LiBSe2 in P3m1, +3% biaxial strain in the (0001) plane by GGA-PBE -> volume per atom 19.5 Å³/atom
Ba2SnTiO6 in P4mm by GGA-PBEsol -> volume per atom 13.4 Å³/atom
K3Cl2Br in I4/mmm, +3% uniaxial deformation along [110] by PET-OMAD-S (machine-learned potential) -> volume per atom 32.8 Å³/atom
ordered In0.5Al0.25Ga0.25As in P3m1, under 6 GPa by MACE-MPA-0 (machine-learned potential) -> volume per atom 24.4 Å³/atom
Ni2Cu5 in C2/m, biaxial ε∥ = +3.6%, (001) plane by CHGNet 0.3.0 (machine-learned potential) -> volume per atom 11.6 Å³/atom
CdZn2SnSe2Te2 in Cmm2 by r²SCAN -> volume per atom 29.8 Å³/atom
InGa3N4 in Pm by RPBE -> volume per atom 13.2 Å³/atom
TaNb2VO10 in Amm2, biaxial ε∥ = -1%, (100) plane by GGA-PBEsol -> volume per atom 16.0 Å³/atom
PdPt3 in Pm-3m by MACE-MPA-0 (machine-learned potential) -> volume per atom 15.5 Å³/atom
ScYAl2O6 in P-3m1 by GGA-PBEsol -> volume per atom 11.0 Å³/atom
HNiS2 in Cmcm by GGA-PBEsol -> volume per atom 13.8 Å³/atom
alpha-PbF2 in Pnma by GGA-PBEsol -> volume per atom 15.7 Å³/atom; vs experimental value: volume = 15.91 Å³/atom (diffraction)